ZnCuO2 (P3m1), +3.38% shear deformation between [1-100] and [0001]
functional: DFT (r2SCAN)
calculated electronic band gap: 0.0 eV

L12 Pd3Ti
functional: RPBE
mean Fermi speed: 2.319 10⁵ m/s

ZrHfSr2O6 (P4/mmm)
functional: DFT (PBE)
effective mass of electrons: 0.49 m_e

NiPdAs (P-62m)
functional: rSCAN
electronic density of states near the Fermi level (within about 0.2 eV): 0.632 states/eV per atom

Ta3Nb3As2P4 (Cm), -1% biaxial strain in the (001) plane
functional: DFT (PBE)
volume: 16 A^3/atom

BiSb5Te6 (P3m1), ε = +1% along [11-20], all other strain components zero
functional: DFT (LDA)
remark: doubtful: the gap is so narrow that the bands may be crossed or inverted
calculated minimum vertical band gap: 0.076 eV

rocksalt germanium carbide
functional: PET-OMAD-S (machine-learned potential)
remark: doubtful: it includes the strain energy of another functional's geometry
relative energy vs. the Imm2 polymorph: 280.3 meV per atom

Ge5C (I-4m2)
functional: DFT (PBEsol)
electronic density of states near the Fermi level (within about 0.2 eV): 0.116 states/eV per atom

A15 IrTi3, uniaxial [111] strain of -0.8%
functional: DFT (PBE)
electronic density of states near the Fermi level (within about 0.2 eV): 1.364 states/eV per atom
strain energy per atom: -0.363 meV per atom
uniaxial stress (tension positive): 0.452 GPa

GaAlCO (R3m)
functional: DFT (PBE)
remark: without LO-TO splitting
top zone-centre optical mode: 685 1/cm

Al2GaAs2Sb (P3m1)
functional: DFT (r2SCAN)
effective mass of electrons: 0.08 m_e

Nb2CN (P4/mmm), +1% biaxial strain in (001), no Poisson relaxation
functional: PET-OMAD-S (machine-learned potential)
strain energy per atom: 4.677 meV per atom
mean biaxial stress (tension positive): 6.576 GPa

InZn2AgSe4 (Pm)
functional: DFT (LDA)
formation enthalpy: -0.5 eV/atom

Fe3SnGe2 (P-6m2), alternating spin-up and spin-down (0001) planes
functional: DFT (PBEsol)
volume: 15 A^3/atom

Ge5Si (P3m1), (11-20) plane strained biaxially by +2.25%
functional: DFT (PBEsol)
volume: 23 A^3/atom

In5PSb4 (R3m), -2.25% uniaxial strain along [0001], other dimensions held
functional: DFT (PBE)
strain energy per atom: 4.336 meV per atom
uniaxial stress (tension positive): -1.796 GPa

ZnCdMg2O4 (P4/mmm), (110) plane strained biaxially by -1%
functional: MACE-MPA-0 (machine-learned potential)
volume: 11 A^3/atom

Al3SbAs2 (I-4m2)
functional: GW (G0W0 from PBE)
calculated minimum vertical band gap: 1.981 eV

CuKCl2 (P4/mmm)
functional: AM05
remark: doubtful
hole effective mass mh* harmonically averaged over directions: 1.504 m_e

Cu3Ir (Cmmm), at p = 4 GPa
functional: AM05
calculated electronic band gap: 0.0 eV

Cu2SSe (P3m1), -2.25% biaxial strain in the (0001) plane
functional: DFT (PBEsol)
a: 3.721 Å
c-axis length: 17.10 Å
ρ: 5.786 g/cm³
⟨dNN⟩: 2.258 Å
shortest S nearest-neighbour distance: 2.120 Å
maximum first-shell bond length around sulfur: 2.283 Å

α-zirconium
functional: ADP (force field)
volume: 23 A^3/atom
experimental value: volume = 23.28 Å³/atom (diffraction)

SnNbS2Se2 (P3m1)
functional: vdW-DF-cx
remark: doubtful: it includes the strain energy of another functional's geometry
formation enthalpy: -0.7 eV/atom

TaNb2CN2 (C2)
functional: PET-OMat-S (machine-learned potential)
remark: without LO-TO splitting
top zone-centre optical mode: 621 1/cm

SnGeBi4Te8, two-dimensional crystal, +2% in-plane uniaxial strain perpendicular to the shortest lattice vector
functional: DFT (LDA)
remark: doubtful: the k-points may have missed a band edge, or a crossing of bands
calculated electronic band gap: 0.2 eV

Cs2AgTaS4 (Fddd), +1.5% uniaxial strain along [100]
functional: AM05
hole effective mass mh* harmonically averaged over directions: 1.657 m_e
strain energy per atom: 1.185 meV per atom
uniaxial stress (tension positive): 0.762 GPa

TiSe (titanium monoselenide) (P63/mmc)
functional: DFT (LDA)
electronic density of states near the Fermi level (within about 0.2 eV): 0.582 states/eV per atom

EuAg8P4 (I4/m)
functional: PBE+U
maximum spin magnetic moment on a single atom: 6.730 μB

Al2InPAs2 (Imm2)
functional: PET-OMAD-S (machine-learned potential)
volume: 24 A^3/atom

CaCl2-type calcium bromide
functional: DFT (PBEsol)
hole effective mass mh* harmonically averaged over directions: 0.864 m_e

SnPt5Mn3Sb (R-3m)
functional: DFT (PBE)
maximum spin magnetic moment on a single atom: 3.900 μB

Sn2Ge5Se7 (C2/m), uniaxial [001] strain of -2%
functional: SevenNet-l3i5 (machine-learned potential)
strain energy per atom: 1.405 meV per atom
uniaxial stress (tension positive): -0.906 GPa